{"formula": "(110)-oriented L21 MnCo2Al surface", "case": "9.9 Å thin film", "xc": "DFT (LDA)", "computed band gap E_g [eV]": 0.00}
{"formula": "Hg7Se2Te5", "sg": "P1", "case": "antimony incorporated on the mercury sublattice (site 5 of 7), 1-in-14 replacement", "xc": "DFT-HSE06", "computed maximum gap around the Fermi energy [eV]": 0.365, "computed electronic gap between occupied and empty levels [eV]": 0.000}
{"formula": "Cs4IrO4", "sg": "C2/m", "xc": "DFT-PBEsol", "lattice parameter a [Å]": 10.33, "unit-cell parameter b [Å]": 6.639, "unit-cell parameter c [Å]": 6.662, "density [g/cm³]": 6.065, "average nearest-neighbour interatomic distance [Å]": 2.370, "β (conventional cell) [°]": 109.2, "measured": "b = 6.716, c = 6.604 Å (single crystal, X-ray diffraction, on the paper's own axes)"}
{"formula": "TaPt", "sg": "P4/mmm", "case": "(101) surface, 13.8 Å film", "xc": "DFT-r2SCAN", "E_vac − E_F [eV]": 4.87}
{"formula": "Sr2SnS3Se", "sg": "Ama2", "xc": "DFT-HSE06", "computed maximum gap around the Fermi energy [eV]": 3.216, "computed electronic gap between occupied and empty levels [eV]": 3.216}
{"formula": "AuCuSn2", "sg": "P-3m1", "xc": "DFT-r2SCAN", "volume [Å³ per atom]": 20.8}
{"formula": "TaRu6Ga5", "sg": "Cmmm", "xc": "PET-MAD-S 1.6 (machine-learned potential)", "lowest zone-center optical phonon frequency (negative if imaginary) [1/cm]": 101.5}
{"formula": "LiCu2AgO4", "sg": "Pmm2", "xc": "DFT-HSE06", "remark": "doubtful: it includes the strain energy of another functional's geometry", "energy of mixing ΔE_mix (reference states: Cu3AgO4 and Li3AgO4, both in space group Pmmm) [meV per atom]": -69.21}